Computed values

formula	symmetry	system	method	remark	result	experiment
hexagonal NiSe	-	-	r2SCAN	-	V/N 16.2 Å3/atom	volume 15.51 Å³/atom (diffraction)
ordered CuSe0.75S0.25	P6_3/mmc	wavelength: 1064, thickness: 10	r2SCAN+rVV10	-	a* (CIE 1976 L*a*b*) -12; b* 10; chroma in the L*a*b* color space 16; fraction of incident solar radiation absorbed by a flat surface 60 %; visible light transmission (VLT) at 10 nm film thickness 46 %; energy width of the hyperbolic regime 0.43 eV	-
Sr4PtSb2(211) slab	I-42d	-	r2SCAN	perhaps lowered by a distortion	surface energy 0.60 J m-2	-
PbHfB2O6	R-3	temperature: 300	Boltzmann equation in PET-MAD, on a structure that the potential relaxed and DFT didn't	-	off-diagonal share of the lattice thermal conductivity at 300 K in an MLIP-based BTE calculation 12.23 %; four-phonon scattering fraction for heat-carrying phonons at 300 K (BTE, MLIP) 14.9 %; phonon mean-free-path at a normalised accumulated thermal conductivity of 0.5 at 300 K (Peierls–Boltzmann equation, ML interatomic potential) 5.7 nm; κ_L along a at 300 K (MLIP, BTE) 2.58 W/mK; lattice thermal conductivity along the b axis at 300 K from the Boltzmann transport equation with a machine-learning potential 2.58 W/mK; κ_L along c at 300 K (MLIP-BTE) 2.08 W/mK	-
MoO(SO4)	P4/n	double counting: following, kelvin: 600	r2SCAN+DMFT at 600 K, paramagnetic	-	DMFT long-time local moment along one axis in the paramagnetic state, maximum over sites 2.70 Bohr magnetons; largest unscreened (instantaneous) local moment along one axis within DMFT 2.88 Bohr magnetons	-
InP	-	-	r2SCAN	-	net magnetic moment μ 0.00 Bohr magnetons per atom	-
LiRhCuSb	P4/nmm	-	PBEsol	-	net magnetic moment μ 0.00 Bohr magnetons per atom	-
NaAu3Ga4S8	C2	-	r2SCANh	-	V/N 23.6 Å3/atom	-
Tl2Hg4AlCl9	P1	-	HSEsol	-	high-frequency dielectric constant 3.45; frequency of the lowest Γ-point optical mode 13 1/cm; maximum zone-center phonon frequency with LO-TO splitting 523 1/cm	-
Sc2AsTe(10-10) slab	P6_3/mmc	-	r2SCAN+rVV10	-	surface energy 0.98 J m-2	-
Cu2In3Sn	P-4m2	-	r2SCAN	-	RMS Fermi velocity v_F,rms 11.36 10⁵ m/s; a-axis plasma frequency 7.34 eV; unscreened plasma frequency along b 7.34 eV; ħω_p,c 6.74 eV	-
Cs2BaPbF6	P2_1/c	-	r2SCAN+rVV10	-	calculated electronic band gap 5.26 eV	-
Chevrel-phase Mo3S4	-	-	r2SCAN+rVV10	-	ρ_calc 5.20 g cm⁻³; energy above the convex hull of competing phases 65 meV/atom; energy of cohesion 5.11 eV/atom; density of states at the Fermi level 0.55 per eV per atom	density 5.2 g/cm³ (X-ray density from lattice parameters)
ordered RbGa0.5Al0.5Sn2	Cc	temperature: 300, mass of: Rb, mass: 39.1	Boltzmann equation in r2SCAN, with Rb's mass set to 39.1	-	relative coherence contribution to the lattice thermal conductivity at 300 K (BTE, r2SCAN, one element's mass changed) 25.28 %; relative weight of four-phonon processes in the scattering of heat-conducting phonons at 300 K after changing the mass of one atomic species (r2SCAN Boltzmann transport) 20.5 %; phonon MFP at 50% κ_L accumulation at 300 K from the r2SCAN BTE with the atomic mass of one element modified 24.7 nm; r2SCAN phonon thermal conductivity in the a direction at 300 K from Boltzmann transport theory with one element's mass artificially altered 0.72 W/mK; r2SCAN lattice thermal conductivity κ_lat in the b direction at 300 K from the Boltzmann transport equation with one element's mass altered 0.67 W/mK; lattice thermal conductivity along the c axis at 300 K (BTE, r2SCAN, one element's mass modified) 0.56 W/mK	-
LiLuO2(001) slab	I4_1/amd	-	r2SCAN	-	surface energy 0.88 J m-2	-
B2NOF7(100) slab	P1	-	r2SCAN+rVV10	may be polar	surface energy 0.48 J m-2	-